DFT (PBEsol) run on TiS2, sheet finished: density of states within about 0.2 eV of the Fermi level = 0.231 states/eV per atom
DFT (PBEsol) run on L12 Pd3Ti finished: density = 10.55 g/cm³, mean distance to the nearest neighbour = 2.734 Å, lattice constant a = 3.866 Å, mean distance from the Ti site to its 12 nearest neighbours = 2.734 Å [experimental value: a = 3.82 Å (diffraction)]
hybrid DFT (HSE06) run on chalcopyrite copper aluminum ditelluride, -1.6% uniaxial strain along [100] finished: calculated band gap = 2.24 eV [experimental value: unstrained CuAlTe2 (chalcopyrite, I-42d): band gap 2.06 eV (300 K)]
GFN1-xTB (tight binding) run on Pt7Al in Fm-3m, at 4 GPa finished: volume = 16.0 Å³ per atom
DFT-LDA run on Au2HgS2SnTe2 in Fmm2 (remark: doubtful: it includes the strain energy of another functional's geometry) finished: energy of formation = -0.09 eV per atom
PET-OMAD-S (machine-learned potential) run on Cs2ZrBr5Cl in I4mm finished: shear modulus (Hill average) = 5.87 GPa, Young's modulus (Hill average) = 14.91 GPa, elastic constant C11 = 19.42 GPa, elastic constant C12 = 4.90 GPa, elastic constant C13 = 8.04 GPa, elastic constant C33 = 16.66 GPa
MS0 run on CrRh2Pb in I4/mmm, on the lattice of CrRh2Sn finished: calculated band gap = 0.00 eV
DFT (PBEsol) run on La2NiO6V in R-3, at 1.5 GPa finished: volume = 11.4 Å³ per atom
DFT (r2SCAN) run on Cu2ZnVS4 in I-4, on the lattice of Cu2ZnSnS4 finished: mean distance to the nearest neighbour = 2.317 Å, mean distance from the V site to its 4 nearest neighbours = 2.289 Å
optPBE-vdW run on AlNbO4 in P21212, +1% biaxial strain in the (100) plane, other dimensions held finished: energy relative to the unstrained cell = 2.737 meV/atom, mean in-plane stress, positive in tension = 4.609 GPa
DFT-LDA run on NbRuCoAl in Pmmm finished: volume = 13.3 Å³ per atom
PET-OMat-S (machine-learned potential) run on cadmium oxide (CdO) in Fm-3m, -1.6% biaxial strain in the (001) plane finished: energy relative to the unstrained cell = 4.009 meV/atom, mean in-plane stress, positive in tension = -3.014 GPa
DFT (PBEsol) run on InNiPt6 in P4/mmm, +1% biaxial strain in the (100) plane finished: density of states within about 0.2 eV of the Fermi level = 1.259 states/eV per atom, energy relative to the unstrained cell = 2.200 meV/atom, mean in-plane stress, positive in tension = 2.223 GPa
rSCAN run on dichromium nitride (Cr2N) in P42/mnm finished: calculated band gap = 0.00 eV [experimental value: Cr2N (P-31m): band gap 0 eV (metallic, no gap)]
DFT (r2SCAN) run on Ti3C2Si in P63/mmc, +0.75% shear strain between [11-20] and [0001] finished: density of states within about 0.4 eV of the Fermi level = 0.301 states/eV per atom, energy relative to the unstrained cell = 0.326 meV/atom, shear stress = 1.178 GPa
DFT (r2SCAN) run on IrSr2 in C2/m finished: energy of formation = -0.18 eV per atom